Crystal & Symmetry & System & Functional & Remark & Result & experiment \\
\hline
CrPd8 & I4/mmm, #139 & (100)-oriented surface, 8.2 Å thick film & PBEsol & not the ground state & net magnetization 0.29 Bohr magnetons per atom & - \\
Si3CGe2 & Cm, #8 & neutral native Ge interstitial (Ge_i), supercell of 36 atoms & r2SCAN & doubtful: the average over energy may be far from the value at the Fermi level itself, and can even change the other way & electronic DOS in a window of about ±0.4 eV centered on the Fermi energy 0.069 states/eV per atom & - \\
Ce2U2B3C5 & Pmm2, #25 & - & MS-B86bl & - & electronic DOS in a window of about ±0.4 eV centered on the Fermi energy 0.831 states/eV per atom & - \\
Ru2RhAl3 & P4/mmm, #123 & (110)-oriented surface, 6.3 Å thick film & PBEsol & - & work function 4.82 eV & - \\
SrMoO4 & Cmcm, #63 & - & r2SCAN & - & atomic volume 16.6 A^3/atom & SrMoO4 (I41/a): volume = 14.64 Å³/atom (298 K, diffraction) \\
V7Co & I4/mmm, #139 & - & PBEsol & - & bulk modulus 211 GPa & - \\
Zr3In4 & P4/mbm, #127 & - & WC & - & electronic DOS in a window of about ±0.4 eV centered on the Fermi energy 0.723 states/eV per atom & - \\
ZrPo & P63/mmc, #194 & (10-10)-oriented surface, 9.8 Å thick film & r2SCAN & - & ⟨dNN⟩ 2.898 Å; geometric slab thickness excluding atomic radii 8.771 Å; smallest interatomic separation 2.816 Å & - \\
Ru2NiCu & P4/mmm, #123 & Mn dopant on a Cu site (Mn_Cu), 1 out of 9 & HSE06 & - & spin polarization near EF 18.13 %; largest atomic spin magnetic moment 4.053 Bohr magnetons & - \\
AgGaP2S6 & C2, #5 & - & LDA & doubtful: it includes the strain energy of another functional's geometry & E_f -0.40 eV per atom & - \\
ScFeSi & P4/nmm, #129 & (100)-oriented surface, 11.7 Å thick film & rMS-RPBEl & - & net magnetization 0.18 Bohr magnetons per atom & - \\
SnSi4C2Ge3 & Cm, #8 & - & optPBE-vdW & - & electronic DOS in a window of about ±0.4 eV centered on the Fermi energy 0.151 states/eV per atom & - \\
Mg2VBr6 & C2/m & - & HSE06+D3(BJ) & - & largest atomic spin magnetic moment 2.678 Bohr magnetons & - \\
NbPt6Ni2 & C2/m, #12 & (001)-oriented surface, 11.5 Å thick film & HSE06 & - & electronic DOS in a window of about ±0.2 eV centered on the Fermi energy 0.670 states/eV per atom & - \\
Ba4SrB3N6 & Im-3m & neutral O interstitial, 28-atom cell & LDA & - & electronic DOS in a window of about ±0.4 eV centered on the Fermi energy 0.001 states/eV per atom & - \\
Ga3Al3P5As & P2, #3 & Sn dopant on an Al site (Sn_Al) (next to 1 As and 3 P), 1 out of 6 & HSE06 & doubtful: it includes the strain energy of another functional's geometry & substitution energy E_sub 2.52 eV & - \\